| Crystal | Symmetry | System | Theory | Result | measured |
|---|---|---|---|---|---|
| In2PbZrO6 | R3 | - | r²SCAN | formation energy -2.23 eV/atom | - |
| BaMnAs2O8 | C2/m, No. 12 | - | MACE-MPA-0 (machine-learned potential) | bulk modulus 56 GPa | - |
| TiS | P63/mmc, No. 194 | - | HSE06 | theoretical band gap 0.00 eV | - |
| IrGa4Al | I4/mcm | - | PET-MAD-S 1.6 (machine-learned potential) | bulk modulus 102 GPa | - |
| Ba4IrS6 | R-3c, No. 167 | - | PBEsol | density of states within about 0.4 eV of the Fermi level 0.555 states/eV per atom | - |
| Y2AuPt3 | P4mm, No. 99 | - | HSE06 | volume 19.6 Å³/atom | - |
| Pr2ZnSi | P4/mmm, No. 123 | - | HSE06 | net magnetic moment 1.12 μB/atom | - |
| Mg4Pt2GaGe | P-6m2 | - | LDA | volume 17.1 Å³/atom | - |
| Tl2NbBr4I2 | I4/mmm, No. 139 | - | SOGGA | density of states within about 0.2 eV of the Fermi level 0.816 states/eV per atom | - |
| MnSeO4 | Cmcm, No. 63 | -0.75% isotropic strain within the (001) plane | CHGNet 0.3.0 (machine-learned potential) | volume 13.8 Å³/atom | unstrained MnSeO4 (Pnma): volume 13.39 Å³/atom (diffraction) |
| YNi2Mg3 | P6/mmm, No. 191 | - | r²SCAN-L | density of states within about 0.2 eV of the Fermi level 0.631 states/eV per atom | - |
| C10H4N2S2 | P21/c, No. 14 | - | r²SCAN+D3(BJ) | shortest distance from S to its first shell of neighbours 1.707 Å; longest distance from S to its first shell of neighbours 1.729 Å | - |
| Ir6CdAl5 | Cmmm, No. 65 | - | PET-MAD-S 1.6 (machine-learned potential) | volume 14.0 Å³/atom | - |
| La2PbHfO6 | R3, No. 146 | - | HSE06 | volume 16.2 Å³/atom | - |
| β-acetonitrile (C2H3N) | - | uniaxial strain ε = +3% along [010] | LDA | theoretical band gap 6.37 eV | - |
| ThCu2Sb2 | P-3m1 | - | r²SCAN | bulk modulus 81 GPa | - |